{"compound": "WZ indium(III) phosphide", "method": "r²SCAN+rVV10", "theoretical bandgap energy [eV]": 0.92, "expt.": "InP (P63mc): band gap = 1.42 eV (nanostructure, 300 K, photoluminescence)"}
{"compound": "TiSiO4", "space_group": "Cmmm", "system": "(010) surface, 12.7 Å film", "method": "PBE", "VBM depth below vacuum [eV]": 7.64}
{"compound": "TiVSi₄ (110)", "space_group": "F222, No. 22", "system": "t_film = 6.1 Å", "method": "PBEsol", "DOS within ~0.2 eV of E_F [states/eV per atom]": 0.823}
{"compound": "spinel MnRh₂O₄", "method": "PBE", "remark": "not the ground state", "largest atomic spin magnetic moment [μ_B]": 4.266}